{"compound": "In₃P₂As", "space_group": "P3m1, No. 156", "system": "+1% biaxial strain in the (0001) plane", "method": "PBE+D3", "volume [Å^3/atom]": 27.3}
{"compound": "ilmenite-type MgGeO3", "space_group": "R-3", "experiment": "volume = 9.67 Å³/atom (diffraction)", "method": "PBE+D3(BJ)", "volume [Å^3/atom]": 10.1}
{"compound": "delafossite PtCoO₂", "method": "GGA-PBEsol", "volume [Å^3/atom]": 10.1}
{"compound": "Ge₃Si₇", "space_group": "Imm2, No. 44", "system": "at 6 GPa", "method": "GGA-PBEsol", "volume [Å^3/atom]": 19.5}
{"compound": "Cu₃Au₅", "space_group": "I4/mmm, No. 139", "system": "-0.8% uniaxial strain along [110]", "method": "GGA-PBEsol", "volume [Å^3/atom]": 15.0}
{"compound": "TiHf₂NbO₈", "space_group": "Cmm2, No. 35", "method": "MACE-MPA-0 (machine-learned potential)", "volume [Å^3/atom]": 12.2}
{"compound": "wurtzite InAs", "system": "+1.2% biaxial strain in the (11-20) plane", "experiment": "unstrained InAs (F-43m): volume = 27.79 Å³/atom (diffraction)", "method": "DFT-LDA", "volume [Å^3/atom]": 27.9}
{"compound": "ScInN2", "space_group": "P3m1", "method": "GGA-PBEsol", "volume [Å^3/atom]": 14.8}
{"compound": "HfZrSi₂", "space_group": "Pmc2₁, No. 26", "method": "GGA-PBEsol", "volume [Å^3/atom]": 17.0}
{"compound": "Rb₃Ca₂Cl₇", "space_group": "I4/mmm, No. 139", "system": "-1% biaxial strain in the (110) plane", "method": "GGA-PBEsol", "volume [Å^3/atom]": 31.1}
{"compound": "bcc Ta", "system": "at 2 GPa", "experiment": "Ta (Im-3m) at ambient pressure: volume = 18.06 Å³/atom (diffraction)", "method": "EAM (force field)", "volume [Å^3/atom]": 17.8}
{"compound": "Mo₄AlS₈", "space_group": "F4̄3m, No. 216", "system": "+0.75% biaxial strain in the (001) plane", "experiment": "unstrained Mo4AlS8 (F-43m): volume = 17.65 Å³/atom (diffraction)", "method": "MACE-MPA-0 (machine-learned potential)", "volume [Å^3/atom]": 18.3}
{"compound": "CsCl-type FeAl", "system": "-1.2% biaxial strain in the (001) plane", "experiment": "unstrained FeAl (Pm-3m): volume = 12.32 Å³/atom (diffraction)", "method": "DFT-LDA", "volume [Å^3/atom]": 11.0}
{"compound": "TiTaRu2", "space_group": "P4/mmm", "system": "-0.5% uniaxial strain along [001]", "method": "SevenNet-l3i5 (machine-learned potential)", "volume [Å^3/atom]": 15.3}
{"compound": "Co₆Cd₂CN", "space_group": "P4/mmm, No. 123", "method": "SevenNet-0 (machine-learned potential)", "volume [Å^3/atom]": 11.1}
{"compound": "RbCeOSe", "space_group": "Pmm2, No. 25", "system": "+3.6% biaxial strain in the (001) plane", "method": "SevenNet-l3i5 (machine-learned potential)", "volume [Å^3/atom]": 34.7}
{"compound": "zinc-blende InP", "space_group": "F4̄3m, No. 216", "system": "+1.2% biaxial strain in the (001) plane", "experiment": "unstrained InP (F-43m): volume = 25.41 Å³/atom (diffraction)", "method": "Vashishta (force field)", "volume [Å^3/atom]": 25.5}
{"compound": "NiAl₂", "space_group": "P3̄m1, No. 164", "system": "+0.5% biaxial strain in the (0001) plane", "method": "r²SCAN", "volume [Å^3/atom]": 13.5}
{"compound": "Ti₂RuCu", "space_group": "P4mm, No. 99", "method": "AM05", "volume [Å^3/atom]": 14.1}
{"compound": "SiGe", "space_group": "Cm, No. 8", "system": "+0.8% uniaxial strain along [010]", "method": "GGA-PBE", "volume [Å^3/atom]": 22.2}
{"compound": "RhIrO₄", "space_group": "Cmmm, No. 65", "method": "r²SCAN", "volume [Å^3/atom]": 10.5}
{"compound": "CuAu-I GaAlAs₂", "system": "+2% uniaxial strain along [001]", "method": "DFT-LDA", "volume [Å^3/atom]": 22.5}
{"compound": "HfZr₂GeO₈", "space_group": "I4̄, No. 82", "system": "-0.5% biaxial strain in the (001) plane", "method": "GGA-PBEsol", "volume [Å^3/atom]": 10.7}
{"compound": "Ruddlesden-Popper Ba2ZrO4", "space_group": "I4/mmm", "experiment": "volume = 17.16 Å³/atom (diffraction)", "method": "PET-OMAD-S+D3(BJ) (machine-learned potential)", "volume [Å^3/atom]": 16.3}
{"compound": "CoVO₄", "space_group": "Cmmm, No. 65", "system": "+0.5% biaxial strain in the (010) plane", "method": "GGA-PBEsol", "volume [Å^3/atom]": 9.1}
{"compound": "brookite (TiO₂)", "system": "-0.5% biaxial strain in the (001) plane", "experiment": "unstrained TiO2 (Pbca): volume = 10.72 Å³/atom (diffraction)", "method": "GGA-PBEsol", "volume [Å^3/atom]": 10.6}
{"compound": "Ti₂S₃Se", "space_group": "P3m1, No. 156", "method": "rev-vdW-DF2", "volume [Å^3/atom]": 19.4}
{"compound": "LiSr3IrO6", "space_group": "R-3c", "system": "+0.5% biaxial strain in the (0001) plane", "method": "GGA-PBEsol", "volume [Å^3/atom]": 13.5}
{"compound": "Ga₈Te₂Se₅S", "space_group": "Pm, No. 6", "method": "MACE-MPA-0+D3(BJ) (machine-learned potential)", "volume [Å^3/atom]": 25.7}
{"compound": "Ti2Ag", "space_group": "I4/mmm", "system": "+3% uniaxial strain along [110]", "method": "r²SCAN", "volume [Å^3/atom]": 17.2}
{"compound": "spinel CdAl₂S₄", "experiment": "CdAl2S4 (I-4): volume = 22.82 Å³/atom (diffraction)", "method": "PW91", "volume [Å^3/atom]": 19.9}
{"compound": "NaZn₄Bi₂", "space_group": "R3̄m, No. 166", "method": "MACE-MPA-0 (machine-learned potential)", "volume [Å^3/atom]": 24.7}